DFT results

PET-OMat-S (machine-learned potential) gives ordered CdSe0.5Te0.5 [R3m, no. 160] (biaxially strained by +1.5% in the (0001) plane) a lowest optical phonon at the zone centre (negative if imaginary) of 31.76 cm⁻¹.
HSE06@PBE predicts that PbSi3C4 [Cm, no. 8] (with the lattice vectors of SnSi3C4) has a calculated band gap of 2.54 eV.
optB86b-vdW gives a sheet of WMoS2Se2 (+1.5% biaxial strain in its plane) an ionization energy of 5.68 eV.
AM05 gives ordered W0.5Mo0.5N [Pmm2, no. 25] (shear strain of +4.5% between the [010] and [100] directions) a density of states within about 0.2 eV of the Fermi level of 0.517 states/eV per atom, a mean Fermi velocity of 5.415 10⁵ m/s, an energy relative to the unstrained cell of 8.813 meV/atom and a shear stress of 5.958 GPa.
MACE-MPA-0 (machine-learned potential) gives FePd (iron palladium) [R-3m, no. 166] (biaxially strained by -2% in the (0001) plane) a volume of 13.7 Å³ per atom.
TPSS predicts that MgCdW2O8 [P2, no. 3] (with the lattice vectors of MgZnW2O8) has an electron effective mass of 2.16 electron masses.
PET-OMat-S (machine-learned potential) gives BaSrCd4Si4 [Cm] a bulk modulus of 50 GPa.
GGA-PBE predicts that CaH2 (calcium hydride) [Fm-3m, no. 225] (under 16 GPa pressure) has an enthalpy relative to the P42/mnm structure of -241.9 meV/atom.
AM05 gives a sheet of InTe (+0.5% uniaxial strain in its plane, at right angles to a shortest lattice vector) an electron affinity of 3.84 eV.
GGA-PBEsol gives AuIn2Sb2 [P-1, no. 2] (biaxially strained by +1.5% in the (001) plane) a lattice constant a of 6.599 Å, a lattice constant b of 6.654 Å, a lattice constant c of 6.579 Å, a density of 8.893 g/cm³, a mean distance to the nearest neighbour of 2.864 Å and a shortest distance from In to its first shell of neighbours of 2.869 Å.
GGA-PBE predicts that V2W2SSe7 [P3m1, no. 156] (with the lattice vectors of Nb2W2SSe7) has a density of states within about 0.4 eV of the Fermi level of 0.227 states/eV per atom, a spin polarisation near the Fermi level of -22.49 % and a largest spin moment on one atom of 1.159 μB.
GGA-PBE predicts that Pb2NbSnO6 [P4/mmm, no. 123] (under 15 GPa pressure) has a volume of 12.9 Å³ per atom.
RPBE predicts that HfNbC2 [P4/mmm] has an elastic Debye temperature of 622.9 K.
GGA-PBEsol predicts that SrO (strontium oxide) [P6_3/mmc, no. 194] (initial symmetry P63/mmc) has an energy relative to the rocksalt structure of 73.66 meV/atom.
GGA-PBE gives TiRuIr2O8 [Cmm2, no. 35] (-0.8% strain applied along the [010] axis) a volume of 10.8 Å³ per atom.
GGA-PBEsol predicts that FeCoB2 [Pmn2_1, no. 31] (+3% strain applied along the [010] axis) has a density of states within about 0.2 eV of the Fermi level of 0.594 states/eV per atom, a spin polarisation near the Fermi level of -64.39 %, a largest spin moment on one atom of 1.207 μB, an energy relative to the unstrained cell of 4.576 meV/atom and a uniaxial stress, positive in tension of 6.591 GPa.
GGA-PBE gives ordered Ge0.5Si0.5C [P3m1, no. 156] an electron effective mass of 0.36 electron masses.
GGA-PBE gives C3Si [P3m1] a calculated band gap of 1.06 eV.
r2SCAN meta-GGA predicts that a sheet of TiSnS4 (+1.2% biaxial strain in its plane) has an electron affinity of 6.43 eV.
MACE-MPA-0 (machine-learned potential) predicts that ZrTiCN [P4/mmm] has a bulk modulus of 252 GPa.
GGA-PBE predicts that MoSiC2 [P6_3mc, no. 186] has a density of states within about 0.2 eV of the Fermi level of 0.446 states/eV per atom.
GGA-PBEsol gives MnCrGa2 [Fm-3m, no. 225] (shear strain of +2.25% between the [110] and [001] directions) a density of states within about 0.2 eV of the Fermi level of 0.641 states/eV per atom, a mean Fermi velocity of 3.444 10⁵ m/s, a spin polarisation near the Fermi level of -54.60 % and a largest spin moment on one atom of 2.067 μB.
optB88-vdW gives TaNbS5 [Amm2, no. 38] (under 6 GPa pressure) a density of states within about 0.2 eV of the Fermi level of 0.589 states/eV per atom.
PET-OMat-S (machine-learned potential) predicts that Nb3WO8 [Cmmm, no. 65] has a lowest optical phonon at the zone centre (negative if imaginary) of 95.26 cm⁻¹.
GGA-PBEsol predicts that hexagonal-diamond germanium (biaxially strained by +1.5% in the (0001) plane) has a lowest optical phonon at the zone centre (negative if imaginary) of 50.69 cm⁻¹.
HSE06 hybrid DFT gives Hf2ZrTiO8 [P-42m, no. 111] (biaxially strained by -1% in the (001) plane) a calculated band gap of 5.18 eV.
r²SCAN+D3(BJ) predicts that CuBiTe2 [Pnma] has an electron effective mass of 0.30 electron masses.
GGA-PBE gives InGaAl2N4 [P3m1] (remark: without LO-TO splitting) a highest zone-center phonon of 783 cm⁻¹.
DFT-LDA predicts that δ-zirconium dihydride [Fm-3m, no. 225] has a volume of 8.9 Å³ per atom. When ZrH2 (I4/mmm) is measured, the volume is 9.25 Å³/atom (diffraction).
PET-OMAD-S (machine-learned potential) gives ZrN [P63/mmc] (started as wurtzite) an energy relative to the NiAs type structure of -171.2 meV/atom.
DFT-LDA gives WNi2Al [Fm-3m] a volume of 12.2 Å³ per atom.
PET-OMat-S (machine-learned potential) predicts that Pt2Cu [I4/mcm] has a formation energy of 0.08 eV per atom.